{"compound": "LiBeP", "space_group": "F-43m, #216", "experiment": "LiBeP (P4/nmm): volume = 13.15 Å³/atom (diffraction)", "method": "hybrid DFT (HSE06)", "volume per atom [Å³/atom]": 12.7}
{"compound": "TbAuGe", "space_group": "P63mc", "method": "DFT (r2SCAN)", "remark": "4f moments left out", "magnetic moment per atom [Bohr magnetons per atom]": 0.00}
{"compound": "Ca2PbS3", "space_group": "P-3m1, #164", "method": "hybrid DFT (HSE06)", "computed lowest direct bandgap [eV]": 2.81}
{"compound": "CsCoBr3", "space_group": "P63/mmc, #194", "method": "PBEsol+U", "high-frequency dielectric constant": 3.83, "lowest zone-centre optical mode frequency [cm⁻¹]": 35, "highest phonon frequency at Γ with the non-analytical term correction [cm⁻¹]": 219}
{"compound": "MnCl2", "space_group": "P-3m1, #164", "method": "r²SCAN+U", "computed Eg [eV]": 3.77}
{"compound": "ScTh2PS4", "space_group": "Pmc21, #26", "method": "DFT (r2SCAN)", "volume per atom [Å³/atom]": 22.1}
{"compound": "Na5GaO4", "space_group": "P-4m2", "experiment": "Na5GaO4 (orthorhombic, Pbca): density = 3.04 g/cm³", "method": "DFT (r2SCAN)", "ρ [g cm⁻³]": 2.93, "cohesive energy [eV per atom]": 3.61}
{"compound": "Pb2TiTcO6", "space_group": "Amm2, #38", "method": "r²SCAN+U", "computed lowest direct bandgap [eV]": 1.55}
{"compound": "KAsF4", "space_group": "C2", "method": "r²SCAN+rVV10", "magnetic moment per atom [Bohr magnetons per atom]": 0.00}
{"compound": "TlCoCl3", "space_group": "Pnma, #62", "method": "r²SCAN+U", "ρ [g cm⁻³]": 5.22, "energy relative to competing phases [meV/atom]": 26}
{"compound": "AgTiF5", "space_group": "Imma, #74", "method": "DFT (r2SCAN)", "ρ [g cm⁻³]": 3.45, "energy relative to competing phases [meV/atom]": 49, "cohesive energy [eV per atom]": 4.62}
{"compound": "B2C2N", "space_group": "I41/amd, #141", "method": "DFT (r2SCAN)", "G [GPa]": 355.1, "elastic modulus [GPa]": 804}